{"formula": "PdPtGe2 (palladium platinum germanide)", "sg": "Pmn2_1, #31", "xc": "PBE", "mean atomic volume [Å³ per atom]": 17.0}
{"formula": "K3W4O12 (potassium tungsten oxide)", "sg": "Im-3m, #229", "xc": "PBE", "remark": "doubtful: it includes the strain energy of another functional's geometry", "enthalpy of formation [eV atom⁻¹]": -2.15}
{"formula": "Ge4SeSTe2", "sg": "P2/m, #10", "xc": "MACE-MPA-0 (machine-learned potential)", "remark": "without LO-TO splitting", "maximum zone-center phonon frequency (no LO-TO splitting) [cm^-1]": 176}
{"formula": "CsF (cesium fluoride)", "sg": "F-43m, #216", "xc": "r2SCAN", "arithmetic mean of the Voigt and Reuss shear moduli [GPa]": 1.92, "Young's modulus E in the Hill approximation [GPa]": 5.53, "energy difference ΔE vs. the rock salt (B1) structure [meV/atom]": 95.69, "Poisson's ratio ν_H in the Hill approximation": 0.444, "polycrystalline longitudinal sound velocity [km/s]": 2.312, "observed": "CsF (NaCl structure, Fm-3m): shear modulus = 9.61 GPa (polycrystal, 298 K, Voigt-Reuss-Hill average of single-crystal constants, from single-crystal elastic constants), Young's modulus = 25.41 GPa (polycrystal, 298 K, Voigt-Reuss-Hill average of single-crystal constants, from single-crystal elastic constants), Poisson's ratio = 0.323 (polycrystal, 298 K, Voigt-Reuss-Hill average of single-crystal constants, from single-crystal elastic constants)"}
{"formula": "Al4PAs3", "sg": "Pmm2", "case": "+2.25% biaxial strain in the (001) plane, other dimensions held", "xc": "r2SCAN", "remark": "doubtful", "average electron effective mass [m_0]": 0.34}
{"formula": "NbCoSi2 (niobium cobalt silicide)", "sg": "P4/mmm, #123", "xc": "r2SCAN", "mean atomic volume [Å³ per atom]": 13.0}
{"formula": "HfZrSnGeO8", "sg": "Pm", "case": "-0.5% uniaxial strain along [001]", "xc": "GW (G₀W₀@PBEsol)", "theoretical direct band gap [eV]": 3.824}
{"formula": "CuPt-ordered InGaSb2", "sg": "R3m", "xc": "PBEsol+D3", "mean atomic volume [Å³ per atom]": 31.5}
{"formula": "zinc-blende CdSe", "sg": "F-43m", "case": "-1% biaxial strain in the (001) plane", "xc": "bond-order (force field)", "remark": "without LO-TO splitting", "maximum zone-center phonon frequency (no LO-TO splitting) [cm^-1]": 231, "observed": "unstrained CdSe (zincblende, F-43m): zone-centre TO phonon = 169 cm⁻¹ (300 K)"}
{"formula": "CuAlTe2 (copper aluminum telluride)", "sg": "I-42d, #122", "xc": "revPBE+D3(BJ)", "theoretical direct band gap [eV]": 1.409, "observed": "band gap = 2.06 eV"}
{"formula": "Sc3InGa2N6 (scandium indium gallium nitride)", "sg": "C2/m, #12", "case": "C2/m order with 40% unlike pairs", "xc": "PET-OMAD-S (machine-learned potential)", "mean atomic volume [Å³ per atom]": 10.8}
{"formula": "Ge2Sb2Se5", "sg": "Cm", "case": "-0.8% biaxial strain in the (010) plane", "xc": "MACE-MPA-0 (machine-learned potential)", "mean atomic volume [Å³ per atom]": 27.7}